First-principles data

crystal	space group	case	functional	remark	result	expt.
Pd₄NaSb₂	R-3m	-	DFT (r2SCAN)	-	density ρ 8.243 g/cm3; average nearest-neighbor distance ⟨dNN⟩ 2.713 angstrom; lattice parameter a 4.523 angstrom; unit cell dimension c 23.61 angstrom; first-shell ⟨d⟩ at the Pd site 2.785 angstrom	-
lanthanum aluminum oxide (LaAlO₃)	P3m1	-	DFT (r2SCAN)	doubtful: it includes the strain energy of another functional's geometry	formation energy from the elements -3.03 eV/atom	La2Al2O6 (R-3c): formation enthalpy -3588 kJ/mol (298 K)
HfHgNSb	P3m1	-	DFT-PBE	doubtful	volume per atom 25.5 Å³/atom	-
CuNa₂Ge₂O₆	P2₁/c	-	DFT-PBEsol	doubtful: it includes the strain energy of another functional's geometry	formation energy from the elements -1.53 eV/atom	-
Ge₇C	P3m1	-	r2SCAN+rVV10	-	DOS near EF (about ±0.4 eV) 0.097 states/eV per atom	-
GaZnPS	R3m	(0001) biaxial strain, ε = -0.5%	DFT (r2SCAN)	-	volume per atom 19.9 Å³/atom	-
SiO2	Pna21	-	rigid-ion Morse (force field)	doubtful	volume per atom 15.1 Å³/atom	SiO2 (P3221): volume 12.56 Å³/atom (diffraction)
ordered Hf₀.₅Zr₀.₅Se₂	-	freestanding sheet, uniaxially strained by +3% along a shortest lattice vector	DFT (r2SCAN)	without LO-TO splitting	highest Γ-point phonon frequency 243 1/cm	-